Simulation summary

Calculations on neutral H at an interstitial site in InAlO3 (R3c) (40-atom cell, chemical potentials of the pure elements) with MACE-MPA-0+D3(BJ) (machine-learned potential) yield a defect formation energy of 0.9 eV.
Calculations on ZnCuO2 (Pmma) with PBEsol+D3(BJ) yield a density of states N(E) averaged over approximately E_F ± 0.2 eV of 0.349 states/eV per atom.
Calculations on a neutral Ta monovacancy (site 1 of 2) in Ta2YLaO8 (C2) (24-atom cell, chemical potentials of the pure elements) with AM05 (remark: doubtful: it includes the strain energy of another functional's geometry) yield a defect formation energy of 17.2 eV.
Calculations on AuNb (Pm-3m) with DFT-PBE yield a theoretical density of 13.26 g/cm³, a ⟨d_NN⟩ of 2.868 Å, a mean bond length at the Nb site for 8-fold coordination of 2.868 Å and a mean bond length at the Au site for 8-fold coordination of 2.868 Å.
With DFT-PBE, we obtain for GaInN2 (R3m) a calculated largest eigenvalue gap in the neighborhood of the Fermi level of 0.242 eV and a calculated energy gap between occupied and unoccupied states of 0.242 eV. Measurements on In0.5Ga0.5N (alloy, wurtzite, P63mc) find a band gap of 1.75 eV (film, 295 K, optical absorption).
Calculations on a neutral Ta monovacancy in TaSiC2 (R3m) (supercell of 28 atoms) with DFT-PBEsol yield an average displacement of first-nearest-neighbor atoms away from the defect site of 0.074 Å and a maximum host-atom displacement of 0.078 Å.
Calculations on a neutral Sr vacancy in SrCaF4 (P4/mmm) (48-atom cell) with DFT-r2SCAN yield a cell spin magnetic moment of 2 Bohr magnetons and a highest spin moment of any atom of 0.202 Bohr magnetons.
With r2SCAN+D3(BJ), we obtain for a 2D slab of MoW2S5Se (remark: doubtful) an electron affinity of 4.2 eV.